Computed values

According to GFN1-xTB (tight binding), 2H-WS2 (ε_[11-20] = -1.5%, uniaxial) (remark: doubtful: it relaxed to a cell whose proportions differ from the given one's by over 8%) has a cell volume per atom of 16.9 Å³ per atom. Experiment gives unstrained WS2 (P63/mmc) a volume of 17.68 Å³/atom (diffraction).
According to PET-MAD-S 1.6 (machine-learned potential), ordered Al0.75Ga0.25Bi [P-43m] (+0.5% (001) biaxial strain) has a cell volume per atom of 32.5 Å³ per atom.